Simulation summary

formula, symmetry, system, measured, theory, remark, result
ordered AlP0.5As0.5, "P-4m2, tetragonal", -, -, GW (G0W0@PBE), -, computed minimum vertical band gap 2.095 eV
ordered CdS0.6Se0.4, "R3m, rhombohedral", (0001) in-plane biaxial strain of +2%, -, PET-MAD-S 1.6 (machine-learned potential), -, E_strained − E_unstrained 5.954 meV/atom; mean in-plane stress (negative in compression) 1.762 GPa
CdHg3Br8, P-42m, -, -, PBE0@PBE, -, computed energy band gap 3.3 eV
Co2Fe5, "Fmmm, orthorhombic", (001) in-plane biaxial strain of +2.4%, -, DFT-PBEsol, doubtful, density of states N(E) averaged over approximately EF ± 0.2 eV 0.785 states/eV per atom; E_strained − E_unstrained 12.53 meV/atom
rhombohedral bismuth triselenide, "R-3m, rhombohedral", -, band gap = 0.3 eV (298 K), GW (G0W0@PBE), -, computed energy band gap 0.4 eV
BiIn2Ni6Sb, "Pmm2, orthorhombic", (100) in-plane biaxial strain of +1%, -, PET-OMat-S (machine-learned potential), -, E_strained − E_unstrained 1.636 meV/atom; mean in-plane stress (negative in compression) 1.561 GPa
AlCd, "R-3m, rhombohedral", -, -, DFT (LDA), doubtful, Fermi velocity averaged over the Fermi surface 14.84 10⁵ m/s
Ca4SnBi, P4mm, -, -, DFT-PBE, without LO-TO splitting, maximum zone-center phonon frequency (no LO-TO splitting) 205 1/cm
As2K2S6Sn, "P-3, trigonal", -, "band gap = 1.89 eV (powder, diffuse reflectance)", HSE03, -, computed energy band gap 1.9 eV
ordered Sn0.5Ge0.25Si0.25O2, "P2/m, monoclinic", -, -, revPBE+D3(BJ), -, lowest Γ-point phonon frequency excluding acoustic modes (imaginary reported as negative) 103.9 1/cm
As2GaO8Sc, "P-4, tetragonal", -, -, DFT-r2SCAN, doubtful, direction-averaged hole mass mh (harmonic mean) 6.903 m_0
Te11Se, C2, +1% biaxial strain in the (001) plane, -, DFT-PBEsol, -, maximum distance from Te to its first-shell neighbors 2.935 Å; relative change in the (001) interplanar spacing -1.210 %